Simulation summary

GeTe (germanium(II) telluride) (R-3m, rhombohedral), treated as non-magnetic | r2SCAN+rVV10 | volume: 28.5 Å³/atom; vs lab value: GeTe (Fm-3m): volume 26.81 Å³/atom (diffraction)